Ca2CoWO6 (P21/c): calculated and measured properties

Volume. Calculations give 11.82 Å³/atom with GGA-PBE and 11.65 Å³/atom with r2SCAN+U. In the lab it is 11.67 Å³/atom (diffraction).

Highest zone-center phonon (calculated without LO-TO splitting). Calculations give 820 cm⁻¹ with r2SCAN+U. Experiment gives 825 cm⁻¹ (powder, Raman).